Computed values

- VSbO4 [I41/a]: r2SCAN (remark: without LO-TO splitting) highest Γ-point phonon frequency 782 cm-1
- Na2LiAlF6 [Ibca]: r2SCAN+rVV10 (remark: without LO-TO splitting) highest Γ-point phonon frequency 644 cm-1
- LiCd2BrCl4 [R3m]: r2SCAN+D4 (remark: without LO-TO splitting) highest Γ-point phonon frequency 451 cm-1
- CsCl-type CsF [Pm-3m]: r2SCAN (remark: without LO-TO splitting) highest Γ-point phonon frequency 90 cm-1; vs measured: CsF (Fm-3m): highest zone-centre phonon = 127 cm⁻¹ (film, far-infrared transmission)
- NaSi5BO12 [P21]: r2SCAN+rVV10 (remark: without LO-TO splitting) highest Γ-point phonon frequency 1224 cm-1
- AgNbO3 [R3c]: r2SCAN (remark: without LO-TO splitting) highest Γ-point phonon frequency 890 cm-1
- Hf2O2(CO3)F2 [Amm2]: HSE06 (remark: without LO-TO splitting) highest Γ-point phonon frequency 1699 cm-1
- beta-NaGaO2: r2SCAN (remark: without LO-TO splitting) highest Γ-point phonon frequency 755 cm-1